Benchmark for NaInMo2O8 (P-1)

Volume
- calculated, r2SCAN meta-GGA: 15.72 Å³/atom
- measured: 15.82 Å³/atom (diffraction)